DFT results

| compound | space group | system | method | remark | result | measured |
|---|---|---|---|---|---|---|
| Ti4CoGe3 | I4/mcm | (101) surface, 6.6 Å film | HISS | - | theoretical band gap 0.00 eV | - |
| Ba2Pd4SnSb3 (barium palladium tin antimonide) | P-4m2, no. 115 | neutral vacancy on the Sb sublattice (V_Sb) (4-fold site), pure-element reservoirs, 30-atom supercell | SevenNet-0 (machine-learned potential) | - | formation energy 1.46 eV | - |
| Bi4Se3O4 | Amm2 | Sn substituting for Bi (site 1 of 3), 12.5% Sn | r²SCAN | doubtful | net spin moment of the cell 0.333 μB; largest spin moment on one atom 0.048 μB | - |
| Ca2Au3InAl4 intermetallic | P-4m2, no. 115 | Hg incorporated on the In sublattice (Hg_In), sublattice concentration 1/4 | GGA-PBEsol | - | density of states within about 0.4 eV of the Fermi level 0.414 states/eV per atom | - |
| RuPd3Si2Ge2 | Pm | - | r²SCAN | - | mean distance from Ge to its 8 nearest neighbours 2.598 Å; mean distance from Si to its 8 nearest neighbours 2.596 Å | - |
| HfPo | P63/mmc | (10-10) surface, 12.8 Å film | r²SCAN | - | density of states within about 0.2 eV of the Fermi level 0.245 states/eV per atom | - |
| PtSeTe | P21/m | (010) surface, 3.9 Å film | mBEEF | - | density of states within about 0.2 eV of the Fermi level 0.654 states/eV per atom | - |
| Fe2Co2Al | R-3m | (0001) surface, 4.1 Å film | MACE-MPA-0 (machine-learned potential) | - | surface energy 2.57 J/m2 | - |
| AlB2-type B2Cr | - | - | HISS | - | density of states within about 0.4 eV of the Fermi level 0.169 states/eV per atom; spin polarisation near the Fermi level 7.59 %; largest spin moment on one atom 2.582 μB | ordered moment = 0.5 μB (hexagonal C32 (AlB2-type), single crystal, for Cr, neutron scattering) |
| (010) Br2Cl4Rb2Zr surface | C2/m, no. 12 | t_film = 10.9 Å | HSE | - | electron affinity 3.27 eV | - |
| Sc4RuCu2Ga | R-3m | Ge substituting for Ga, 1 in 4 | r²SCAN | - | lattice constant a 4.593 Å; lattice constant c 22.64 Å; mean distance from the doped site to its 14 nearest neighbours 3.045 Å; change in volume per atom -0.061 % | - |
| LaNiN (lanthanum nickel nitride) | P4_2/mmc, no. 131 | - | MACE-MPA-0 (machine-learned potential) | - | elastic constant C44 26.54 GPa; Poisson's ratio (Hill average) 0.346 | - |
| Li2NiO6I | R3 | Pt substituting for Ni, 1 in 4 | GGA-PBEsol | doubtful | substitution energy 0.02 eV | - |
| ScInSe2 (scandium indium selenide) | R3m, no. 160 | - | GGA-PBEsol | - | density of states within about 0.4 eV of the Fermi level 0.153 states/eV per atom | - |
| TaNi5 intermetallic | P2/m, no. 10 | - | r²SCAN | - | elastic Debye temperature 434.1 K | - |
| (11-20) Al4AsN2P surface | P3m1, no. 156 | t_film = 5.3 Å | HLE17 | - | ionization potential 6.41 eV | - |
| RuRh intermetallic | P-3m1, no. 164 | - | optB88-vdW | - | density of states within about 0.4 eV of the Fermi level 1.194 states/eV per atom | - |
| Zr5In3 | P63/mcm | neutral Zr interstitial, 32-atom cell | HSE | - | density of states within about 0.4 eV of the Fermi level 0.758 states/eV per atom | - |
| Hf3ZrTiN5 | R3m | S substituting for N (site 2 of 5), 1 in 20 | GGA-PBEsol | - | density of states within about 0.4 eV of the Fermi level 0.332 states/eV per atom | - |
| Na3Ca3InP4 (sodium calcium indium phosphide) | P6_3mc, no. 186 | Li incorporated on the Na sublattice (Li_Na), sublattice concentration 1/12 | HSE | doubtful: it includes the strain energy of another functional's geometry | substitution energy -0.19 eV | - |
| NaCl-type MnN | - | Bi incorporated on the Mn sublattice (Bi_Mn), sublattice concentration 1/16 | LDA | not the ground state; doubtful | net spin moment of the cell 46.41 μB | - |
| CaHfO3 (calcium hafnium oxide) | R-3, no. 148 | (11-20) surface plane, t_film = 11.0 Å | AM05 | - | ionization potential 5.77 eV | - |
| FePt4Pd intermetallic | P4/mmm, no. 123 | (110) surface plane, t_film = 5.8 Å | HSE | - | work function 5.18 eV | - |
| TiWN2 (titanium tungsten nitride) | P3m1, no. 156 | - | PET-MAD-S 1.6 (machine-learned potential) | - | formation energy -0.86 eV/atom | - |
| La2Au3Al4Ge (lanthanum gold aluminum germanide) | P-4m2, no. 115 | neutral vacancy on the Al sublattice (V_Al) (site 2 of 3), calculated in a cell of 30 atoms | HSE | - | density of states within about 0.4 eV of the Fermi level 0.373 states/eV per atom | - |
| CaCl6SbTl | P312, no. 149 | - | r²SCAN | - | hole mass (harmonic mean over directions) 1.525 m_e | - |
| YScSn intermetallic | P4/nmm, no. 129 | neutral antisite Sc on the Sn sublattice (Sc_Sn), calculated in a cell of 24 atoms | vdW-DF3-opt2 | - | density of states within about 0.4 eV of the Fermi level 1.148 states/eV per atom | - |
| (11-20) ClH2Y surface | P6/mmm, no. 191 | t_film = 3.8 Å | r²SCAN | - | electron affinity 3.08 eV | - |
| zinc-blende ZnS | F-43m | Re substituting for Zn, 12.5% Re | r²SCAN | - | net spin moment of the cell 1 μB; largest spin moment on one atom 0.626 μB | - |
| Nb5VW4 intermetallic | P4/mmm, no. 123 | - | r²SCAN | - | lattice constant a 3.218 Å; lattice constant c 16.05 Å; density 12.49 g/cm³; mean distance to the nearest neighbour 2.780 Å; shortest distance between two atoms 2.763 Å | - |
| Br2Cs2I4U | I4/mmm, no. 139 | - | GGA-PBEsol | - | formation energy -1.47 eV/atom | - |
| LiSc2TaO6 | R3 | neutral Sc vacancy (site 2 of 2), 70-atom cell | MGGAC | - | net spin moment of the cell 3.012 μB; largest spin moment on one atom 0.714 μB | - |